Computed values

| formula | space group | system | functional | theoretical band gap [eV] | experiment |
|---|---|---|---|---|---|
| ordered MgAs$_{0.5}$P$_{3.5}$ | P1, No. 1 | +1% (001) biaxial strain | PBEsol0+SOC | 1.6 | - |
| VTa$_2$NbC$_4$ | P4/mmm, No. 123 | - | HSEsol | 0.0 | - |
| Tl2SCl6 | Fm-3m | - | hybrid DFT (HSE06) | 3.0 | - |
| Mg$_2$ZnSi | Amm2, No. 38 | - | hybrid DFT (HSE06) | 0.0 | - |
| LuInTa$_2$O$_8$ | Cm, No. 8 | - | DFT-PBEsol | 3.9 | - |
| Hf4VMo3Ga4 | I-42m | - | DFT-PBEsol | 0.0 | - |
| NaLi$_2$As | R3m, No. 160 | - | M11 | 4.7 | - |
| SrLaRu$_2$Sn$_2$ | P4mm, No. 99 | - | hybrid DFT (HSE06) | 0.0 | - |
| Zr4Ta4HgAu3 | I4mm | - | hybrid DFT (HSE06) | 0.0 | - |
| KSrBi | F-43m, No. 216 | - | hybrid DFT (HSE06) | 1.3 | - |
| In2Ga3N5 | Imm2 | - | DFT-PBEsol | 0.4 | In2Ga3N5 (alloy, P63mc): band gap 2.05 eV (film, optical transmission) |
| NbTi3Si2Ge2 | Pm | - | hybrid DFT (HSE06) | 0.0 | - |
| ordered Sc$_{0.5}$Ga$_{0.5}$N | R-3m, No. 166 | pressure: 2.5 GPa | hybrid DFT (HSE06) | 2.6 | - |
| GeClI | Pnma, No. 62 | - | hybrid DFT (HSE06) | 3.2 | - |
| ZnPt$_2$Si$_2$ | C2/m, No. 12 | fixed MgPt$_2$Si$_2$ cell | DFT (r2SCAN) | 0.0 | - |
| CaZrBi2 | R-3m | - | r²SCAN-L | 0.0 | - |
| SrPdSn$_2$Si | I4mm, No. 107 | - | hybrid DFT (HSE06) | 0.0 | - |
| AuAsSe | Cm, No. 8 | fixed AuAsTe cell | HSE06+D3(BJ) | 0.0 | - |
| BaTaBiO$_6$ | P312, No. 149 | - | hybrid DFT (HSE06) | 3.0 | - |
| ordered In$_{0.6}$Ga$_{0.4}$P$_{0.2}$As$_{0.8}$ | Imm2, No. 44 | - | DFT-PBEsol | 0.0 | - |
| Zr$_2$MoAu | P4/mmm, No. 123 | strained +2.25% in shear between [100] and [001] | DFT (r2SCAN) | 0.0 | - |
| In2AlBAs4 | Amm2 | at 4 GPa | B1WC | 0.5 | - |
| thorianite (thorium oxide) | - | [111] axis strained uniaxially by -1.5% | DFT-PBEsol | 4.4 | unstrained ThO2 (Fm-3m): optical gap 6.0 eV (approximate value) |
| ordered In$_{0.5}$Al$_{0.5}$P$_{0.25}$As$_{0.75}$ | P-4m2, No. 115 | -1% (110) biaxial strain | HSE12 | 2.0 | - |
| ordered GaAs$_{0.5}$Sb$_{0.5}$ | P3m1, No. 156 | [11-20] axis strained uniaxially by -1.2% | HISS | 0.5 | unstrained GaAs0.5Sb0.5 (alloy, F-43m): band gap 0.81 eV |
| HfTaGaC | P-3m1, No. 164 | -0.5% (11-20) biaxial strain | hybrid DFT (HSE06) | 0.0 | - |
| calcium dioxide | C2/c, No. 15 | - | hybrid DFT (HSE06) | 5.2 | - |
| Ba$_2$CaCl$_6$ | P-62m, No. 189 | - | r²SCAN+D3(BJ) | 4.6 | - |
| PNO | P3$_2$, No. 145 | - | r²SCAN0 | 8.4 | - |
| ordered Mg$_{0.5}$Zn$_{0.5}$S$_{0.25}$Se$_{0.75}$ | Pmm2, No. 25 | - | DD-r²SCANH+SOC | 3.6 | - |
| BeCd3Se2Te2 | Pmm2 | on the lattice of BeHg3Se2Te2 | vdW-DF-cx | 0.6 | - |
| AgLiSn2Br6 | R3 | - | hybrid DFT (HSE06) | 3.6 | - |